Computed values

Within HISS, Ge13C (No. 119) (remark: doubtful) is found to have a calculated band gap E_g of 0.36 eV.
Within PBE0, fluorite-type BaF2 (-1% (001) biaxial strain) is found to have a calculated band gap E_g of 9.68 eV. In the lab, unstrained BaF2 (Fm-3m) shows a band gap of 10.5 eV.
Within PBEsol, SrAuP (No. 63) is found to have a calculated band gap E_g of 0.00 eV.
CaIrO3-type MgGeO3 was studied in DSH, where its calculated band gap E_g equals 6.06 eV. Measurements on MgGeO3 (Pbca) find an optical gap of 5.68 eV (polycrystal, 295 K, diffuse reflectance).
Within HSE06, CaMn2As2 (No. 164) (+3% (0001) biaxial strain) (remark: not the ground state; doubtful) is found to have a calculated band gap E_g of 0.31 eV.
Within r2SCAN+rVV10, Pt2GeO6 (No. 12) is found to have a calculated band gap E_g of 1.88 eV.
Within HSE06, LN-type ZnSnO3 (uniaxial [1-100] strain of +4.5%, laterally clamped) is found to have a calculated band gap E_g of 2.72 eV. In experiments on unstrained ZnSnO3 (R3c), the band gap is 3.4 eV.
Within r2SCAN+rVV10, W3Se4Te2 (No. 164) (in the Zr3Se4Te2 lattice) is found to have a calculated band gap E_g of 0.00 eV.
Within PBEsol, Hf3TaCN3 (P4/mmm) is found to have a calculated band gap E_g of 0.00 eV.
Within GAM, Y3Zn2Al (No. 123) is found to have a calculated band gap E_g of 0.00 eV.
Within r2SCAN+D3(BJ), SrMgZnGa2 (No. 119) (at 3 GPa) is found to have a calculated band gap E_g of 0.00 eV.
Within r²SCAN, ordered Mg0.25Zn0.75O (No. 65) (uniaxially strained by -1.6% along [100]) is found to have a calculated band gap E_g of 2.03 eV. Experimentally, Mg0.25Zn0.75O (alloy, P63mc) has a band gap of 3.83 eV (film, optical absorption).
TaNbSi2As2 (P4mm) was studied in HSE06, where its calculated band gap E_g equals 0.00 eV.
Within r2SCAN+D3(BJ), double perovskite Cs2NaInBr6 is found to have a calculated band gap E_g of 2.48 eV.
CuBiIn4 (P4/mmm) was studied in optPBE-vdW, where its calculated band gap E_g equals 0.00 eV.
chalcopyrite MgSiAs2 (No. 122) (-3% (001) biaxial strain) was studied in PBEsol, where its calculated band gap E_g equals 1.36 eV. When unstrained MgSiAs2 (I-42d) is measured, the band gap is 1.83 eV.
Within vdW-DF-cx, LaYV2O8 (No. 119) is found to have a calculated band gap E_g of 2.97 eV.
Ge3SnO8 (Pmmm) was studied in HSE06, where its calculated band gap E_g equals 3.08 eV.
Within SG4, CdMgSe2 (Pmc21) is found to have a calculated band gap E_g of 1.55 eV.
Within N12, CrHfAs2 (No. 164) ((0001)-plane biaxial strain: +2%, cell clamped out of plane) is found to have a calculated band gap E_g of 0.00 eV.
Within rev-vdW-DF2, RuWCN (No. 109) is found to have a calculated band gap E_g of 0.00 eV.
NbPtAl2 (No. 123) (uniaxially strained by -1.5% along [001]) was studied in HISS, where its calculated band gap E_g equals 0.00 eV.
MgCN2 (P63/mmc) was studied in QSGW, where its calculated band gap E_g equals 7.06 eV.
Within HSE06, Ca4SbTe2Cl (I4/mmm) is found to have a calculated band gap E_g of 1.97 eV.
BeZn4Se2Te3 (Cm) was studied in HSE06, where its calculated band gap E_g equals 2.09 eV.
SnS (No. 186) (in the SnSe lattice) was studied in r2SCAN+rVV10+SOC, where its calculated band gap E_g equals 0.61 eV. When unstrained SnS (Pnma) is measured, the band gap is 1.06 eV (single crystal, XPS and inverse photoemission).
Within HSEsol, W2SiP (No. 99) is found to have a calculated band gap E_g of 0.00 eV.
Within PBEsol, ScAlO3 (P21/m) (+3% biaxial strain in the (100) plane, other dimensions held) is found to have a calculated band gap E_g of 4.72 eV.
ZnIn6SnN8 (No. 111) was studied in HISS, where its calculated band gap E_g equals 1.10 eV.
Nb2Ga (No. 139) was studied in HISS, where its calculated band gap E_g equals 0.00 eV.
B2 MnPd (No. 221) was studied in HISS (remark: not the ground state), where its calculated band gap E_g equals 0.00 eV. When MnPd (P4/mmm) is measured, the band gap is 0 eV (metallic, no gap).
chalcopyrite CdGeP2 (No. 122) was studied in HSE06, where its calculated band gap E_g equals 1.72 eV. Measurements on it find a band gap of 1.72 eV (chalcopyrite, 298 K, direct).